Computed values

crystal  space group  theory  volume per atom [A^3/atom]  expt.
PdSb32O47  P1  r2SCANh  17  -
Y7NiPd2  Cmc21  r2SCAN meta-GGA  27  -
Mo6LiCs3Se8  P-1  r2SCAN meta-GGA  26  -
Re4Ta4C  P4/mmm  r2SCAN meta-GGA  15  -
WMg3N4  I-43m  HSE06 hybrid DFT  10  -
Ba2IrTaO6  Fm-3m  r2SCAN meta-GGA  13  -
gallium monoxide  Pbca  rev-vdW-DF2  15  -
HfZr3C4  Pm-3m  r2SCAN meta-GGA  13  -
Pd2Cu10AgAu11  P-4m2  r2SCAN meta-GGA  15  -
GaYSe2  R-3m  r2SCAN+rVV10  26  -
ThPd5AgLaS8  Pmm2  DFT (PBEsol)  19  -
Ca2RbAsBr2  P-3m1  r2SCAN+rVV10  31  -
ThMnBi25PbSe18S3  P1  r2SCAN+rVV10  31  -
YbOHCl  P63mc  r2SCAN+rVV10  15  -
Zn2PtTa4  P6/mmm  r2SCAN meta-GGA  16  -
KSc3S4  R-3m  r2SCAN+rVV10  20  -
Ca3SnTe4  Pm-3m  r2SCAN+rVV10  32  -
Magnéli phase V8O15  -  r2SCAN meta-GGA  10  volume 9.90 Å³/atom (diffraction)
HgZnBeTe3  Pmn21  r2SCAN+rVV10  28  -
RhMnK2H6  Fm-3m  r2SCAN meta-GGA  12  -
CaFe5O9  P21/c  r2SCAN+U  11  -
Ag2ZnSiO4  Pc  HSE06 hybrid DFT  13  volume 12.98 Å³/atom (diffraction)
Ag4Nd3LaCl16  P-4  r2SCAN+rVV10  26  -
In8Ga16AsN23  Pm  HSE06 hybrid DFT  13  -